| compound | symmetry | system | experiment | method | calculated smallest direct gap [eV] |
|---|---|---|---|---|---|
| AlAs | - | biaxial ε∥ = -1%, (111) plane | unstrained AlAs (zincblende, F-43m): smallest direct gap = 3.03 eV (300 K, excitonic gap, photoluminescence) | GW (G₀W₀@PBE) | 2.807 |
| LiNbO3 | No. 99 | - | LiNbO3 (R3c): smallest direct gap = 3.9 eV (single crystal, 298 K, direct transition) | GW (G₀W₀@LDA) | 4.449 |
| Li2TaNbO6 | No. 146 | uniaxially strained by +1.2% along [11-20] | - | PBEsol | 3.470 |
| CdZn4SSe4 | No. 44 | [001]–[100] shear strain: +3.6% | - | PBE0@PBE | 2.775 |
| vacancy-ordered double perovskite Cs2SnCl6 | Fm-3m | +0.75% biaxial strain in the (001) plane | unstrained Cs2SnCl6 (vacancy-ordered double perovskite, Fm-3m): band gap = 3.9 eV | HSE06@PBE | 4.026 |
| ScGa3C3 | P63/mmc | on the lattice of ScAl3C3 | - | HSE06 | 2.534 |
| H | No. 65 | [010]–[100] shear strain: +1.5% | unstrained H2 (solid, P63/mmc): optical gap = 11.1 eV (solid hydrogen, absorption edge, approximate) | GW (G₀W₀@LDA) | 14.71 |
| NaBiHf2O6 | No. 225 | - | - | LDA | 0.957 |
| MgCr2O4 | No. 141 | biaxial ε∥ = +3%, (001) plane | MgCr2O4 (Fd-3m): band gap = 3.47 eV (nanostructure, UV-vis absorbance) | PBEsol | 1.393 |
| K2SbNbO6 | No. 225 | - | - | HSE06@PBE | 4.290 |
| Pb2SbI | P3m1 | - | - | PBE | 0.568 |
| Ca2InTaO6 | No. 87 | - | - | r²SCAN | 4.592 |
| Ga5P4Sb | No. 82 | - | - | HSE06@PBE | 2.237 |
| monoclinic NaOH | P21/m | -2% biaxial strain in the (001) plane | - | HSE06 | 4.932 |
| Ga6Te3Se2S | - | free-standing 2D crystal, under an in-plane biaxial strain of +1% | - | LDA | 1.337 |
| Sb2Te3 | - | sheet, +1% biaxial strain in its plane | - | HSE06@PBE | 1.209 |
| Rb2Ge2Br3I3 | No. 8 | with the lattice vectors of Cs2Ge2Br3I3 | - | LAK | 0.524 |
| m-HfO2 | - | uniaxially strained by +3% along [010] | unstrained HfO2 (monoclinic, P21/c): smallest direct gap = 5.61 eV (powder, 300 K, diffuse reflectance) | HSE06@PBE | 5.974 |
| SnSi3O8 | No. 12 | under 6 GPa | - | WC | 3.164 |
| GaBP2 | No. 156 | biaxial ε∥ = -0.5%, (0001) plane | - | GW (G₀W₀@PBEsol) | 1.788 |
| 2H-CuAlO2 | No. 194 | biaxial ε∥ = -1.2%, (0001) plane | - | HSE06+D3(BJ) | 3.915 |
| Ga3AlP4 | No. 8 | biaxial ε∥ = -1%, (010) plane | - | MS2 | 2.268 |
| GaAlN2 | No. 156 | - | - | B3LYP | 4.264 |
| rhombohedral Al4C3 | - | - | - | HSE06+D3(BJ) | 2.938 |